Calculated properties

- Ti<sub>4</sub>Co<sub>7</sub>Ge<sub>6</sub> in Im-3m, No. 229: SevenNet-0 (machine-learned potential) volume 13 Å3/atom
- NaAgO in F-43m: SevenNet-l3i5 (machine-learned potential) ΔE<sub>f</sub> -0.5 eV/atom
- InSbTe<sub>3</sub>, ultrathin sheet, uniaxial strain ε<sub>xx</sub> = -2%, x ∥ shortest lattice vector: GGA-PBEsol (remark: doubtful: the cells may differ in a second way, such as a distortion that only some of them made, so their differences needn't come from the stated change) electron affinity (EA) 4.4 eV
- InAlGa3Sb5 in Pm, +3% uniaxial strain along [001]: GGA-PBEsol E<sub>strained</sub> − E<sub>unstrained</sub> 6.684 meV per atom, tension-positive uniaxial stress 2.428 GPa
- Ge<sub>2</sub>ZnO<sub>3</sub> in C2/m, No. 12: PBEsol+D3(BJ) hole effective mass m<sub>h</sub>* harmonically averaged over directions 1.225 m0
- LaNbO<sub>4</sub> in Cmmm, No. 65: GGA-PBE electron effective mass m* 0.73 m0
- Ga<sub>3</sub>Al<sub>3</sub>P<sub>4</sub>As<sub>2</sub> in Pmm2, No. 25: r²SCAN electron effective mass m* 0.35 m0
- Ga<sub>3</sub>N<sub>2</sub>P in P3m1, No. 156, under biaxial strain of +2.4% in the (0001) plane: r²SCAN near-Fermi-level density of states (DOS, window half-width ≈ 0.4 eV) 0.036 states/eV per atom, E<sub>strained</sub> − E<sub>unstrained</sub> 14.02 meV per atom, mean biaxial stress (tension positive) 6.418 GPa
- Sr<sub>2</sub>HfZrO<sub>6</sub> in P4/mmm, No. 123: HSE06@PBE calculated min. direct gap 5.682 eV
- Zr<sub>3</sub>GeO<sub>8</sub> in Cmmm, No. 65: r²SCAN volume 12 Å3/atom; vs experimental value: Zr3GeO8 (I-42m): volume = 10.91 Å³/atom (diffraction)
- Cs<sub>2</sub>PtBr<sub>3</sub>F<sub>3</sub> in Fmm2, No. 42: r²SCAN (remark: doubtful) length of lattice vector a 9.457 angstrom
- fcc Co, ferromagnetically ordered: WC magnetic moment 1.6 μB per atom; vs experimental value: Co (fcc, Fm-3m): saturation moment per atom = 1.75 μB
- WMoGeSi3 in Amm2, -2.25% uniaxial strain along [001]: GGA-PBE volume 14 Å3/atom
- SrAg<sub>2</sub> in Imma, No. 74: GGA-PBE volume 26 Å3/atom; vs experimental value: volume = 25.57 Å³/atom (diffraction)
- Ge5Sn3 in Pm: GGA-PBEsol ΔE<sub>f</sub> 0.1 eV/atom
- LiBiO<sub>3</sub> in R-3c, No. 167: GGA-PBE ΔE<sub>f</sub> -1.2 eV/atom